Calculations on Pb5Se3Te2 (space group Immm) with WC yield an average volume per atom of 30.9 Å^3/atom. Calculations on Zn2GaAl3O8 (space group R-3m) (ε_biax = +1.2% in the (0001) plane) with r2SCAN+D4 yield an average volume per atom of 9.7 Å^3/atom. With r2SCAN+SOC, we obtain for ruthenium monosilicide (space group P21/c) an average volume per atom of 12.9 Å^3/atom. With PET-OMAD-S (machine-learned potential), we obtain for Mg2AsP7 (space group P1) an average volume per atom of 19.7 Å^3/atom. Calculations on Zr2TaRh (space group P4/mmm) with HSE06 yield an average volume per atom of 18.9 Å^3/atom. With PBEsol, we obtain for AlInGa2N3As (space group Cm) an average volume per atom of 14.4 Å^3/atom. With r2SCAN, we obtain for Ru2Pd4NiPtGe4 (space group I-42m) an average volume per atom of 15.1 Å^3/atom. Calculations on TaVB4 (space group P6/mmm) (superlattice with a 1 + 1 repeat) with PBEsol yield an average volume per atom of 8.4 Å^3/atom. Calculations on Ge3Sn6C (space group R3m) with HSE06 yield an average volume per atom of 27.4 Å^3/atom. In experiments on SrNbO3 (Pnma), the volume is 13.07 Å³/atom (diffraction). Calculations on SrNbO3 (space group R-3c) with LDA yield an average volume per atom of 12.6 Å^3/atom. With r2SCAN+SOC, we obtain for BaRhAu2 (space group R-3m) an average volume per atom of 25.1 Å^3/atom. When TiAg (P4/mmm) is measured, the volume is 17.17 Å³/atom (diffraction). Calculations on TiAg (space group Pmma) with EAM (force field) yield an average volume per atom of 17.7 Å^3/atom. Calculations on W2RuCu (space group Cmmm) with SOGGA11 yield an average volume per atom of 14.7 Å^3/atom. With rVV10, we obtain for LiYCl4 (space group C2/m) an average volume per atom of 24.8 Å^3/atom. Calculations on TaVMn4Ga2 (space group I4/mmm) with r2SCAN (remark: doubtful) yield an average volume per atom of 14.1 Å^3/atom. With OFR2, we obtain for Nb2W5 (space group R-3m) an average volume per atom of 16.2 Å^3/atom. With PBEsol, we obtain for NaGeSb (space group R3m) an average volume per atom of 27.5 Å^3/atom. Calculations on InGaSb2 (space group Pmn21) with PET-MAD-S 1.6 (machine-learned potential) yield an average volume per atom of 31.9 Å^3/atom. Calculations on MnFe3Ni2Ge2 (space group Fmmm) with MACE-MPA-0 (machine-learned potential) yield an average volume per atom of 12.2 Å^3/atom. Calculations on Ca2HfZrAs4 (space group P2/m) with MS-PBEl yield an average volume per atom of 23.2 Å^3/atom. Calculations on K2N3I (space group P4/mbm) with SevenNet-l3i5 (machine-learned potential) yield an average volume per atom of 25.0 Å^3/atom. Calculations on HfZr2Zn3 (space group P4/mmm) with HISS yield an average volume per atom of 18.2 Å^3/atom. Calculations on CsRbNiO2 (space group Cmcm) with r2SCAN yield an average volume per atom of 24.5 Å^3/atom. With SevenNet-l3i5 (machine-learned potential), we obtain for La6Sn2ON (space group Fm-3m) an average volume per atom of 26.6 Å^3/atom.